First-principles data

At the r2SCAN level, Au₃CsSi₂ (space group P6/mmm) shows a theoretical electronic band gap of 0.00 eV.
According to r2SCAN+rVV10, alpha-molybdenum disilicide has a theoretical electronic band gap of 0.00 eV.
According to HSE06, BaZr(BO₃)₂ (barium zirconium borate) (space group R-3c) has a theoretical electronic band gap of 6.15 eV.
At the an optimally tuned hybrid level, TiZr₃Nd₄O₁₄ (space group R-3m) (remark: 4f levels left out) shows a theoretical electronic band gap of 5.41 eV.
According to HSE06, BeCu₂SiTe₄ (space group I-4) has a theoretical electronic band gap of 1.34 eV.
At the HSE06 level, K₆OI₄ (space group R-3c) shows a theoretical electronic band gap of 3.13 eV.
Experiment gives TaTlS3 (Pnma) an optical gap of 0.78 eV (at an unstated temperature). At the HSE06 level, TaTlS₃ (space group Pnma) shows a theoretical electronic band gap of 0.93 eV.
Experiment gives Ga3Zr (I4/mmm) a band gap of 0 eV (a metal, no gap). According to r2SCAN+rVV10, Ga₃Zr (space group Pm-3m) has a theoretical electronic band gap of 0.00 eV.